Calculated properties

Ba3In2Sn2 (space group P42/mnm) by r²SCAN => mean atomic volume 39.0 Å³/atom
FeCl2 (space group #58) by r2SCAN+U => mean atomic volume 21.2 Å³/atom; vs experimental value: FeCl2 (R-3m): volume = 21.91 Å³/atom (diffraction)